Calculated properties

double perovskite La2CoRuO6 / r2SCAN+U shifted to the HSE06 gap / static refractive index n(0) 2.34 / high-frequency dielectric constant 5.50 / index of refraction n for 589 nm light 2.45 / double refraction at long wavelengths 0.044 / birefringence at a wavelength of 589 nm 0.125 / threshold energy for direct absorption of 1 per micrometer 1.91 eV
Li4NiTiO6 in C2, #5 / r2SCAN+U shifted to the HSE06 gap / static refractive index n(0) 2.30 / high-frequency dielectric constant 5.31 / index of refraction n for 589 nm light 2.47 / double refraction at long wavelengths 0.175 / birefringence at a wavelength of 589 nm 0.229 / ν_d 9.3
NaCu2CmF8 in I422, #97 / r2SCAN shifted to the HSE06 gap / static refractive index n(0) 1.55 / high-frequency dielectric constant 2.40 / index of refraction n for 589 nm light 1.56 / double refraction at long wavelengths 0.038 / birefringence at a wavelength of 589 nm 0.044 / ν_d 49
RbLuGeSe3 in P2_1/m, #11 / r2SCAN+rVV10 shifted to the HSE06 gap / static refractive index n(0) 2.62 / high-frequency dielectric constant 6.88 / index of refraction n for 589 nm light 3.19 / double refraction at long wavelengths 0.512 / birefringence at a wavelength of 589 nm 1.607 / threshold energy for direct absorption of 1 per micrometer 1.68 eV
C13H9BrF5N in Pc, #7 / r2SCAN+rVV10 shifted to the HSE06 gap / static refractive index n(0) 1.69 / high-frequency dielectric constant 2.84 / index of refraction n for 589 nm light 1.72 / double refraction at long wavelengths 0.158 / birefringence at a wavelength of 589 nm 0.177 / ν_d 27
Sc2OBr2 in C2/m, #12 / r2SCAN+rVV10 shifted to the HSE06 gap / static refractive index n(0) 2.75 / high-frequency dielectric constant 7.54 / index of refraction n for 589 nm light 2.56 / double refraction at long wavelengths 0.376 / birefringence at a wavelength of 589 nm 1.196 / threshold energy for direct absorption of 1 per micrometer 0.77 eV
Ga23O27N5 in P1, #1 / r2SCAN shifted to the HSE06 gap / static refractive index n(0) 1.98 / high-frequency dielectric constant 3.90 / index of refraction n for 589 nm light 2.02 / double refraction at long wavelengths 0.020 / birefringence at a wavelength of 589 nm 0.016 / threshold energy for direct absorption of 1 per micrometer 3.39 eV
TlGaSe2 in I4/mcm, #140 / r2SCAN+rVV10 shifted to the HSE06 gap / static refractive index n(0) 2.94 / high-frequency dielectric constant 8.62 / index of refraction n for 589 nm light 3.36 / double refraction at long wavelengths 0.153 / birefringence at a wavelength of 589 nm 0.066 / threshold energy for direct absorption of 1 per micrometer 2.00 eV; vs expt.: TlGaSe2 (C2/c): refractive index 2.9 (single crystal, at 633 nm, light polarisation listed as parallel, [001] acoustic wave), electronic permittivity 7.84 (in the basal plane, 300 K, Wemple-DiDomenico fit to the visible and near-infrared index)
CaO3 in Aea2, #41 / r2SCAN shifted to the HSE06 gap / static refractive index n(0) 1.71 / high-frequency dielectric constant 2.92 / index of refraction n for 589 nm light 1.73 / double refraction at long wavelengths 0.066 / birefringence at a wavelength of 589 nm 0.070 / ν_d 51
BaCdGeS4 in Fdd2, #43 / r2SCAN+rVV10 shifted to the HSE06 gap / static refractive index n(0) 2.21 / high-frequency dielectric constant 4.88 / index of refraction n for 589 nm light 2.30 / double refraction at long wavelengths 0.113 / birefringence at a wavelength of 589 nm 0.133 / ν_d 19
CaFeOSe in Cmc2_1, #36 / r2SCAN shifted to the HSE06 gap / static refractive index n(0) 2.18 / high-frequency dielectric constant 4.77 / index of refraction n for 589 nm light 2.28 / double refraction at long wavelengths 0.119 / birefringence at a wavelength of 589 nm 0.155 / ν_d 15
ZnRu2O6 in P4_2/mnm, #136 / r2SCAN shifted to the HSE06 gap / static refractive index n(0) 3.53 / high-frequency dielectric constant 12.4 / index of refraction n for 589 nm light 4.55 / double refraction at long wavelengths 0.217 / birefringence at a wavelength of 589 nm 1.897 / threshold energy for direct absorption of 1 per micrometer 1.43 eV
AgGaO(SO4) in C2/c / r2SCAN shifted to the HSE06 gap / static refractive index n(0) 1.79 / high-frequency dielectric constant 3.20 / index of refraction n for 589 nm light 1.81 / double refraction at long wavelengths 0.043 / birefringence at a wavelength of 589 nm 0.045 / ν_d 57
Cs2PaOCl5 in I4mm, #107 / r2SCAN+rVV10 shifted to the HSE06 gap / static refractive index n(0) 1.70 / high-frequency dielectric constant 2.89 / index of refraction n for 589 nm light 1.72 / double refraction at long wavelengths 0.013 / birefringence at a wavelength of 589 nm 0.011 / ν_d 43
BaSrAuN in Cmcm, #63 / r2SCAN+rVV10 shifted to the HSE06 gap / static refractive index n(0) 4.33 / high-frequency dielectric constant 18.7 / index of refraction n for 589 nm light 3.10 / double refraction at long wavelengths 1.256 / birefringence at a wavelength of 589 nm 1.657 / threshold energy for direct absorption of 1 per micrometer 0.24 eV
Na2PbRh2O6 in C2/m, #12 / r2SCAN shifted to the HSE06 gap / static refractive index n(0) 2.43 / high-frequency dielectric constant 5.92 / index of refraction n for 589 nm light 2.71 / double refraction at long wavelengths 0.618 / birefringence at a wavelength of 589 nm 0.905 / threshold energy for direct absorption of 1 per micrometer 2.68 eV
LaMgB3O7 in Cmme, #67 / r2SCAN shifted to the HSE06 gap / static refractive index n(0) 1.79 / high-frequency dielectric constant 3.20 / index of refraction n for 589 nm light 1.81 / double refraction at long wavelengths 0.030 / birefringence at a wavelength of 589 nm 0.032 / ν_d 69
MgTi8O16 in P1, #1 / r2SCAN+U shifted to the HSE06 gap / static refractive index n(0) 2.46 / high-frequency dielectric constant 6.07 / index of refraction n for 589 nm light 2.01 / double refraction at long wavelengths 0.207 / birefringence at a wavelength of 589 nm 0.261 / threshold energy for direct absorption of 1 per micrometer 1.30 eV
Zn2(OH)3Cl in Pnma, #62 / r2SCAN shifted to the HSE06 gap / static refractive index n(0) 1.70 / high-frequency dielectric constant 2.90 / index of refraction n for 589 nm light 1.72 / double refraction at long wavelengths 0.011 / birefringence at a wavelength of 589 nm 0.012 / ν_d 53
Cs4Fe2O5 in C2/c, #15 / r2SCAN+U shifted to the HSE06 gap / static refractive index n(0) 1.83 / high-frequency dielectric constant 3.35 / index of refraction n for 589 nm light 1.88 / double refraction at long wavelengths 0.098 / birefringence at a wavelength of 589 nm 0.117 / ν_d 23
PrPmO2(O2) in Cm / r2SCAN shifted to the HSE06 gap / static refractive index n(0) 1.96 / high-frequency dielectric constant 3.83 / index of refraction n for 589 nm light 1.99 / double refraction at long wavelengths 0.102 / birefringence at a wavelength of 589 nm 0.109 / ν_d 42
C18H32Cl2N12O4Zn in P-1, #2 / r2SCAN+rVV10 shifted to the HSE06 gap / static refractive index n(0) 1.66 / high-frequency dielectric constant 2.77 / index of refraction n for 589 nm light 1.69 / double refraction at long wavelengths 0.040 / birefringence at a wavelength of 589 nm 0.042 / ν_d 38
Sr2PbZrO6 in P2_1/c, #14 / r2SCAN shifted to the HSE06 gap / static refractive index n(0) 2.04 / high-frequency dielectric constant 4.18 / index of refraction n for 589 nm light 2.10 / double refraction at long wavelengths 0.010 / birefringence at a wavelength of 589 nm 0.011 / ν_d 25
Bi2TeSI2 in Pm, #6 / r2SCAN+rVV10 shifted to the HSE06 gap / static refractive index n(0) 3.06 / high-frequency dielectric constant 9.34 / index of refraction n for 589 nm light 3.69 / double refraction at long wavelengths 0.215 / birefringence at a wavelength of 589 nm 0.401 / threshold energy for direct absorption of 1 per micrometer 2.20 eV
BaCrIO6 in P312 / r2SCAN shifted to the HSE06 gap / static refractive index n(0) 1.86 / high-frequency dielectric constant 3.47 / index of refraction n for 589 nm light 1.90 / double refraction at long wavelengths 0.096 / birefringence at a wavelength of 589 nm 0.116 / ν_d 32
BaTm2Te4 in Pnma, #62 / r2SCAN+rVV10 shifted to the HSE06 gap / static refractive index n(0) 2.75 / high-frequency dielectric constant 7.56 / index of refraction n for 589 nm light 3.14 / double refraction at long wavelengths 0.060 / birefringence at a wavelength of 589 nm 0.142 / threshold energy for direct absorption of 1 per micrometer 2.17 eV
V2Br3Cl in C2/m, #12 / r2SCAN+U+rVV10 shifted to the HSE06 gap / static refractive index n(0) 1.94 / high-frequency dielectric constant 3.75 / index of refraction n for 589 nm light 1.98 / double refraction at long wavelengths 0.064 / birefringence at a wavelength of 589 nm 0.072 / ν_d 32
Dy2CuGe4O12 in P-1, #2 / r2SCAN shifted to the HSE06 gap / static refractive index n(0) 1.74 / high-frequency dielectric constant 3.03 / index of refraction n for 589 nm light 1.76 / double refraction at long wavelengths 0.065 / birefringence at a wavelength of 589 nm 0.070 / ν_d 56
Ba2MgSe3 in Pnma / r2SCAN+rVV10 shifted to the HSE06 gap / static refractive index n(0) 2.24 / high-frequency dielectric constant 5.03 / index of refraction n for 589 nm light 2.36 / double refraction at long wavelengths 0.003 / birefringence at a wavelength of 589 nm 0.001 / ν_d 15
V6O7F5 in P1, #1 / r2SCAN+U shifted to the HSE06 gap / static refractive index n(0) 2.44 / high-frequency dielectric constant 5.98 / index of refraction n for 589 nm light 2.81 / double refraction at long wavelengths 0.428 / birefringence at a wavelength of 589 nm 0.536 / threshold energy for direct absorption of 1 per micrometer 1.66 eV
C8H8N2O2 in P-1, #2 / r2SCAN+rVV10 shifted to the HSE06 gap / static refractive index n(0) 1.85 / high-frequency dielectric constant 3.44 / index of refraction n for 589 nm light 1.93 / double refraction at long wavelengths 0.554 / birefringence at a wavelength of 589 nm 0.674 / ν_d 14
CaYCuSe3 in Cmcm, #63 / r2SCAN shifted to the HSE06 gap / static refractive index n(0) 2.61 / high-frequency dielectric constant 6.79 / index of refraction n for 589 nm light 2.84 / double refraction at long wavelengths 0.052 / birefringence at a wavelength of 589 nm 0.059 / threshold energy for direct absorption of 1 per micrometer 2.51 eV